Simulation summary

crystal, space group, system, method, remark, result, experiment
In₃NP₂ (010), "Imm2, orthorhombic", slab thickness = 11.9 Å, HSE06, -, computed min. direct gap 0.706 eV, -
Ca₂RuZn₆, "P3̄m1, trigonal", -, PBEsol, -, incompressibility 72 GPa, -
Mg₇Y₃Ru, "P6₃/mmc, hexagonal", "Ni_Ru defect, substitution level 1/4", MACE-MPA-0 (machine-learned potential), -, substitution energy E_sub 0.05 eV, -
RhCu₃Al₆, "P3m1, trigonal", "Ga_Al defect (site 1 of 6), substitution level 1/18", OFR2, -, "near-Fermi-level density of states (DOS, window half-width ≈ 0.4 eV) 0.193 states/eV per atom", -
MgSc₅Ni₄, "P4/mmm, tetragonal", -, HSE06, doubtful: it includes the strain energy of another functional's geometry, ΔH_f -0.42 eV/atom, -
MnHgTe₂, "R3̄m, rhombohedral", -, r2SCAN, -, "near-Fermi-level density of states (DOS, window half-width ≈ 0.4 eV) 0.404 states/eV per atom; spin polarisation of the electronic states near the Fermi level 39.11 %; maximum site-projected spin moment 3.942 μ_B", -
Co2GaGe2, P-3m1, "(0001) surface, 9.4 Å film", HSE06, -, "near-Fermi-level density of states (DOS, window half-width ≈ 0.2 eV) 0.251 states/eV per atom", -
TiNbC, "R3m, rhombohedral", "neutral V_Ti defect (site 1 of 2), 24-atom simulation cell, with respect to the elemental phases", PBEsol, -, E_f 4.37 eV, -
ordered Hf₁.₅Ti₀.₅CN, "C2/m, monoclinic", -, r2SCAN, -, cell parameter a 5.541 Å; cell parameter along the b axis 3.199 Å; cell parameter along the c axis 20.90 Å, -
ordered Zn₀.₅Cd₀.₅SiAs₂, "I4̄, tetragonal", -, PBEsol, -, cell volume per atom 22.6 Å^3/atom, -
rhombohedral MoB₂, -, "Zr_Mo defect, substitution level 1/8", LDA, doubtful: it includes the strain energy of another functional's geometry, substitution energy E_sub -0.54 eV, -
LaRhPdSi₂, "I4̄m2, tetragonal", "neutral Rh_Si defect, simulation box of 25 atoms", PBEsol, -, "near-Fermi-level density of states (DOS, window half-width ≈ 0.4 eV) 0.654 states/eV per atom", -
YMnGe, "Pnma, orthorhombic", -, HSE06, -, "near-Fermi-level density of states (DOS, window half-width ≈ 0.4 eV) 0.499 states/eV per atom; maximum site-projected spin moment 4.055 μ_B", -
MgHfPd₂, "P6₃/mmc, hexagonal", "neutral Hf_Mg defect, simulation box of 32 atoms", LAK, -, "near-Fermi-level density of states (DOS, window half-width ≈ 0.4 eV) 0.567 states/eV per atom", -
Pt₂B, "P6₃/mmc, hexagonal", "Zr_Pt defect, substitution level 1/16", SOGGA, doubtful: it includes the strain energy of another functional's geometry, substitution energy E_sub -1.51 eV, -
Cd2SnO4, Pbam, "Ge substituting for Sn, 1 in 4", LDA, -, substitution energy E_sub 0.08 eV, -
ScZrSnC (112̄0), "P6̄m2, hexagonal", slab thickness = 5.0 Å, LDA, -, "near-Fermi-level density of states (DOS, window half-width ≈ 0.2 eV) 0.845 states/eV per atom", -
Mg2Cd3Te5, C2, "(100) surface, 15.3 Å film", HSE06, -, computed bandgap energy 1.76 eV, "Cd0.6Mg0.4Te (alloy, F-43m): band gap 2.35 eV (film, 5 K)"
Co (101̄1), "P6/mmm, hexagonal", slab thickness = 9.8 Å, HSE06, -, work function φ 4.53 eV, Co (phase not stated): work function 5 eV (clean surface in vacuum)
SrTcO₃ (100), "C2/m, monoclinic", slab thickness = 6.1 Å, r2SCAN+D3(BJ)-ATM, -, CBM depth below vacuum 2.47 eV, -
Ca₃FeO, "Pm3̄m, cubic", -, r2SCAN, -, computed bandgap energy 0.00 eV, -
ordered Ba₂Si₀.₅Ge₀.₅O₄, "Pm, monoclinic", -, MACE-MPA-0 (machine-learned potential), -, incompressibility 32 GPa, -
FeSeS (010), "P2₁/c, monoclinic", slab thickness = 8.3 Å, r2SCAN+rVV10, -, surface energy σ 1.49 J/m2, -
ordered CoSn₀.₅Ge₀.₅ (001), "P2₁/c, monoclinic", slab thickness = 13.4 Å, PBEsol, -, "near-Fermi-level density of states (DOS, window half-width ≈ 0.2 eV) 0.835 states/eV per atom", -